Computed values

- tin cobalt vanadium oxide (SnCoVO4) in #74: PBE+U unit-cell edge length a 6.010 angstrom, b-axis lattice constant 6.261 angstrom, c-axis length 9.307 angstrom
- TiSiC2 in #186, +3% biaxial strain in the (0001) plane: DFT (PBE) (remark: without LO-TO splitting) highest optical phonon frequency at Γ 761 cm^-1
- gold bismuth fluoride (AuBiF4) in #65: rev-vdW-DF2 E_form -1.58 eV/atom
- In6Se5S, freestanding sheet, +2% biaxial strain in its plane: DFT (PBE) (remark: doubtful) hole effective mass mh* harmonically averaged over directions 2.620 m₀
- CaBrCl (calcium bromide chloride) in #10: rSCAN me* 0.65 m₀
- HfZrO4 (HZO) in #115, +1% biaxial strain in the (001) plane: DFT (PBEsol) static dielectric constant 90.6 [observed: Hf0.5Zr0.5O2 (alloy, Pca21): static permittivity 36 (10 nm film, 1 kHz, zero bias, oxygen-rich (10 s ozone dose), ferroelectric, small-signal capacitance)]
- CdCl2 (cadmium chloride) in #166, +2% biaxial strain in the (0001) plane: PBE+D3(BJ) V/N 25.5 Å^3/atom [observed: unstrained CdCl2 (R-3m): volume 24.94 Å³/atom (diffraction)]
- WRh3 in P63/mmc, +2% biaxial strain in the (0001) plane: DFT (PBEsol) computed energy gap 0.00 eV
- hafnium zirconium titanium oxide (Hf2ZrTiO8) in #25, at 15 GPa: DFT (PBE) computed minimum direct energy gap 2.377 eV
- HfS3 (hafnium trisulfide), freestanding sheet, on the lattice of TiS3: HSEsol (remark: doubtful: the step to a band edge, which was taken from another method's bands, may not hold here) ionisation energy 5.93 eV
- chromium niobium sulfide (CrNbS4) in #187, +2.4% biaxial strain in the (0001) plane, other dimensions held: r2SCAN+rVV10 (remark: doubtful) density of electronic states g(E) within roughly 0.2 eV on either side of the Fermi level 0.553 states/eV per atom, strain energy Es 15.92 meV/atom, average in-plane stress (tensile positive) 5.556 GPa
- ZrTiS3Se in #156, +1.8% shear strain between [1-100] and [0001]: r2SCAN+rVV10 computed energy gap 0.23 eV